PBE+D3(BJ) run on WMoTe4 (P-6m2), neutral Te-on-W antisite, 24-atom cell finished: theoretical gap between filled and empty levels = 0.000 eV
DFT-PBEsol run on rhombohedral In2 P1 Sb1 (R3m), (11-20) facet, 8.8 Å thick layer finished: electron affinity = 3.95 eV
DFT-PBEsol run on monoclinic HfZrO4 (hafnium zirconate) (P2_1), (001) facet, 10.5 Å thick layer finished: surface energy = 2.62 J/m2
HSE06@PBE run on rhombohedral Al1 Ga1 O3 (R-3) finished: theoretical band gap = 5.47 eV; vs experiment: Al1 Ga1 O3 (alloy, R-3c): band gap = 6.45 eV (film, XPS energy-loss onset)
DFT-PBEsol run on monoclinic Cd3 Cu2 O8 Sn3 (C2), Ag(Sn) center (site 2 of 2), 1 out of 6 finished: theoretical widest gap near the Fermi level = 0.201 eV, theoretical gap between filled and empty levels = 0.000 eV
DFT-PBEsol run on rhombohedral Ge2 Mg1 O6 Zn1 (R3) finished: energy of formation = -1.94 eV/atom
optB88-vdW run on NbMo3O8, sheet finished: density of states within about 0.4 eV of the Fermi level = 0.137 states/eV per atom
DFT (LDA) run on GaAl3O6 (R3) (remark: doubtful: it includes the strain energy of another functional's geometry) finished: energy of formation = -3.17 eV/atom
PET-OMat-S (machine-learned potential) run on hexagonal Cr1 Mo1 N2 (P6_3/mmc) finished: elastic constant C44 = 193.3 GPa, Poisson's ratio (Hill average) = 0.268, longitudinal speed of sound in a polycrystal = 8.612 km/s, transverse speed of sound in a polycrystal = 4.851 km/s, elastic Debye temperature = 770.6 K
DFT-PBE run on Ru2Sb2TeS (P21) finished: lowest optical phonon at the zone centre (negative if imaginary) = 84.87 cm⁻¹
PBE+D3(BJ) run on rhombohedral Mo1 Se1 Te1 (R3m), ultrathin sheet, 2-layer-thick film finished: mean distance to the nearest neighbour = 2.596 Å, height between the outermost atoms = 10.12 Å, mean spacing of the layers = 6.628 Å
SevenNet-l3i5 (machine-learned potential) run on trigonal Mn1 O1 Te1 Zn1 (P3m1) finished: bulk modulus = 49 GPa
PBE+D3(BJ) run on HfSn2S5Se (P3m1), Sb substituting for S (site 1 of 5), 5% Sb finished: lattice constant a = 3.686 Å, lattice constant c = 17.45 Å, mean distance from the doped site to its 3 nearest neighbours = 2.925 Å, change in volume per atom = 0.500 %
DFT (LDA) run on Hf1 S1 Se1, neutral V(S) center in a sheet, 36-atom simulation cell, with respect to the elemental phases finished: defect formation energy = 3.58 eV
optB88-vdW run on S5 Sc4 Se1, ultrathin sheet (remark: doubtful) finished: electron affinity = 5.46 eV
DFT-r2SCAN run on chalcopyrite cadmium silicon diarsenide (I-42d) finished: shear modulus (Hill average) = 34.72 GPa, Young's modulus (Hill average) = 89.06 GPa, elastic constant C11 = 104.9 GPa, elastic constant C12 = 49.34 GPa, elastic constant C13 = 54.68 GPa, elastic constant C33 = 88.64 GPa